Simulation summary

Q: What does HSE06 give for Sn2RaP2 (I4_1/amd, #141)?
A: The calculated band-gap energy is 1.15 eV.

Task: estimate the r2SCAN result for TcTi2Si6 (I4/mmm, #139).
Answer: calculated band-gap energy 0.00 eV

Task: estimate the HSE06 result for K3SbSeS3 (R3c, #161).
Answer: calculated band-gap energy 3.12 eV

Task: estimate the DD-r2SCANH with spin-orbit coupling result for CuCsF4 (I4/mcm, #140).
Answer: calculated band-gap energy 7.23 eV

Q: What does HSE06 give for BaBe2Si2O7 (Pmn21)?
A: The calculated band-gap energy is 7.64 eV.

Q: What does HSE06 give for NbLiK2O4 (Amm2, #38)?
A: The calculated band-gap energy is 3.77 eV.

Task: estimate the r2SCAN result for pyrite-type rhodium disulfide.
Answer: calculated band-gap energy 0.00 eV

Q: What does HSE06 give for SrS4O13 (C2/c, #15)?
A: The calculated band-gap energy is 6.81 eV.

Task: estimate the HSE06 result for Sc2Se2S (Immm).
Answer: calculated band-gap energy 1.15 eV

Task: estimate the G0W0 with spin-orbit coupling result for NaCs2AsF6 (Fm-3m, #225).
Answer: calculated band-gap energy 7.75 eV

Task: estimate the HSE06 result for Hg3S3O4 (R3m, #160).
Answer: calculated band-gap energy 3.70 eV

Q: What does G0W0 with spin-orbit coupling give for ScAgS2 (P-3m1, #164)?
A: The calculated band-gap energy is 2.09 eV.

Task: estimate the HSE06+D3 result for zirconium diselenide (R-3m, #166).
Answer: calculated band-gap energy 0.60 eV
In the lab, ZrSe2 (1T, P-3m1) shows a band gap of 1.1 eV.

Task: estimate the HSE06 result for K2P2O5 (P-1).
Answer: calculated band-gap energy 6.93 eV

Task: estimate the HSE06 result for yttrium oxide sulfide (Immm, #71).
Answer: calculated band-gap energy 4.13 eV
In experiments on Y2O2S (P-3m1), the band gap is 4.6 eV.

Task: estimate the HSE06 result for LiSmSe2 (P3m1) (remark: 4f levels left out).
Answer: calculated band-gap energy 2.83 eV